Simulation summary

We ran PBE+D3(BJ) on CuAsBr4 (C2/m) (at 0.5 GPa) and found that its lattice constant a is 12.28 Å, its lattice constant b is 3.749 Å, its lattice constant c is 6.661 Å, its density is 5.009 g/cm³, its mean distance to the nearest neighbour is 2.633 Å and its shortest distance from Br to its first shell of neighbours is 2.597 Å. We ran GGA-PBE on Ga3V3N8 (P-6) and found that its formation energy is -0.44 eV per atom. We ran PW91 on Co3NiSi8 (Cmmm) (+4.5% uniaxial strain along [100]) and found that its calculated band gap is 0.00 eV. When alpha-CdSO4 (Pmn21) (-1.5% biaxial strain parallel to (001)) is calculated with PBE0@PBE, the calculated band gap is 5.80 eV. When ordered ZrS0.5Se0.75Te0.75 (P3m1) is calculated with PBE+D3(BJ), the volume is 25.3 Å³ per atom. Experimentally, CdTe (F-43m) has a hole mass of 0.72 mₑ (of the heavy hole). When wurtzite CdTe (P63mc) is calculated with rVV10, the hole mass (harmonic mean over directions) is 0.106 m_e. When ordered AlAs0.8Sb0.2 (I-4m2) (-1% biaxial strain parallel to (001)) is calculated with GGA-PBEsol, the strain normal to the (001) plane is 1.016 %. We ran MACE-MPA-0 (machine-learned potential) on W12Pt2AgAl (P2/m) and found that its formation energy is 0.09 eV per atom. When Ti2TaVSi8 (C222) is calculated with r²SCAN, the formation energy is -0.48 eV per atom. We ran SCAN on Pt2AuAg (P2/m) (+1.5% biaxial strain parallel to (001)) and found that its density of states within about 0.2 eV of the Fermi level is 0.517 states/eV per atom. When ordered In0.5Al0.5As0.5Sb0.5 (R3m) (uniaxial [0001] strain of -1.5%, laterally clamped) is calculated with PET-OMAD-S (machine-learned potential), the lowest optical phonon at the zone centre (negative if imaginary) is 40.74 cm⁻¹. When ordered Hf0.25Zr0.75Si (Pm) is calculated with SevenNet-0 (machine-learned potential), the shear modulus (Hill average) is 58.83 GPa, the Young's modulus (Hill average) is 154.9 GPa, the Poisson's ratio (Hill average) is 0.316, the longitudinal speed of sound in a polycrystal is 5.746 km/s, the transverse speed of sound in a polycrystal is 2.978 km/s and the elastic Debye temperature is 381.1 K.